* Cd3Hg2S4Te (Imm2), -1.5% biaxial strain in the (100) plane: GW (G0W0 from r2SCAN) calculated energy gap 0.73 eV
* SrSe2 (No. 15): hybrid DFT (HSE06) calculated energy gap 1.51 eV
* AlZnCuAg (No. 99): DFT (PBEsol) calculated energy gap 0.00 eV
* Sn2ZrS6 (No. 12): r2SCAN+D3(BJ) calculated energy gap 0.97 eV
* Rb2K2Sr3CaBi4 (Fmm2), on the lattice of Rb2K2Sr3CaSb4: hybrid DFT (HSE06) calculated energy gap 1.32 eV
* coesite (SiO2) (C2/c), +2.4% biaxial strain in the (100) plane, other dimensions held: vdW-DF-cx calculated energy gap 5.51 eV [lab value: unstrained SiO2 (quartz, P3121): band gap 9.0 eV (approximate)]
* NbAlSr2O6 (No. 225), uniaxial [111] strain of +4.5%: hybrid DFT (HSE06) calculated energy gap 4.31 eV
* Sr2AsCl (R-3m): PBEsol+D3 calculated energy gap 1.41 eV
* Zn4MgS4Se (No. 160): HISS calculated energy gap 3.43 eV
* rhombohedral Al4C3 (R-3m), +1.5% biaxial strain in the (11-20) plane: PBEsol+D3 calculated energy gap 1.07 eV [lab value: unstrained Al4C3 (R-3m): band gap 2.0 eV (approximate value)]
* hexagonal Ni2Si: hybrid DFT (HSE06) calculated energy gap 0.00 eV [lab value: Ni2Si (Pnma): band gap 0 eV (metallic, no gap)]
* SnS2 (No. 166), (0001) plane strained biaxially by +1.6%, remaining dimensions unchanged: HSE06+D3(BJ) calculated energy gap 2.04 eV [lab value: unstrained SnS2 (P-3m1): band gap 2.34 eV (indirect absorption edge at 5-300 K)]
* Ca4PTe2Cl (I4/mmm): r2SCAN50 calculated energy gap 4.81 eV
* AlCu2Mo (No. 99): DFT (r2SCAN) calculated energy gap 0.00 eV
* InTa2C (No. 194): rev-vdW-DF2 calculated energy gap 0.00 eV
* YInO3 (Pnma): hybrid DFT (HSE06) calculated energy gap 4.30 eV [lab value: YInO3 (P63cm): band gap 3.8 eV (powder, diffuse reflectance edge)]
* SrClI (No. 156): rVV10 calculated energy gap 3.72 eV
* SnCdCu2S2Se2 (No. 42), same cell size and shape as Cu2CdGeS2Se2: HSE12+SOC calculated energy gap 1.28 eV
* AuInPd (F-43m): HSE12 calculated energy gap 0.00 eV
* Ga2CuLiSeS3 (No. 1): hybrid DFT (HSE06) calculated energy gap 2.73 eV
* GaInPSb (No. 25), uniaxial [100] strain of +3%: SCAN (remark: doubtful: the gap is so narrow that the bands may be crossed or inverted) calculated energy gap 0.06 eV
* Rh2CdO4 (No. 227), same cell size and shape as ZnRh2O4: DD-RSH-CAM calculated energy gap 3.88 eV
* SnKH (No. 40), (001) biaxial strain, ε = -1%: DFT (PBEsol) calculated energy gap 0.31 eV
* TaNbCSn (No. 164), same cell size and shape as VNbCSn: hybrid DFT (HSE06) calculated energy gap 0.00 eV